Simulation summary

We ran PBEsol on CoRu2Mo (No. 25) and found that its volume is 13 Å³ per atom.
We ran rev-vdW-DF2 on VHf3Te8 (No. 166) and found that its volume is 29 Å³ per atom.
When AgIn8 (I4/mmm) is calculated with r2SCAN, the volume is 25 Å³ per atom.
When Ca3SiO4Br2 (No. 2) is calculated with MACE-MPA-0 (machine-learned potential), the volume is 19 Å³ per atom.
We ran r2SCAN on AlAgSiTe2Se2 (No. 5) and found that its volume is 28 Å³ per atom.
When Pd2ScLu (No. 71) is calculated with PET-OMAD-S (machine-learned potential), the volume is 19 Å³ per atom.
We ran PET-OMAD-S (machine-learned potential) on Mo4W5Ta (No. 123) and found that its volume is 16 Å³ per atom.
When NiPd4 (No. 139) is calculated with MEAM (force field), the volume is 14 Å³ per atom.
When Pt2Pd4HfSc (No. 115) is calculated with r2SCAN, the volume is 16 Å³ per atom.
We ran PBEsol on BiAu4Pd4 (No. 12) and found that its volume is 17 Å³ per atom.
When PuAs (No. 225) is calculated with HSE12s, the volume is 26 Å³ per atom.
When TiZr2Hf3Ge3 (No. 38) is calculated with r2SCAN, the volume is 19 Å³ per atom.
When Ga2CuAuO4 (No. 187) is calculated with PBEsol, the volume is 11 Å³ per atom.
When B1 USb is calculated with PBEsol, the volume is 28 Å³ per atom. Experimentally, it has a volume of 29.85 Å³/atom (diffraction).
When Ti2InAl (P4/mmm) is calculated with r2SCAN, the volume is 18 Å³ per atom.
We ran PBEsol on Pd6BiAs (C2/m) and found that its volume is 16 Å³ per atom.